Simulation summary

orthorhombic ZrPbO3 (#38) (biaxially strained by -0.8% in the (001) plane) was studied in r2SCAN, where its volume equals 14.6 Å^3/atom. Experiment gives unstrained ZrPbO3 (Amm2) a volume of 14.36 Å³/atom (diffraction).

Within PBE+D3(BJ), trigonal In4Se3S (#156) is found to have a volume of 28.5 Å^3/atom.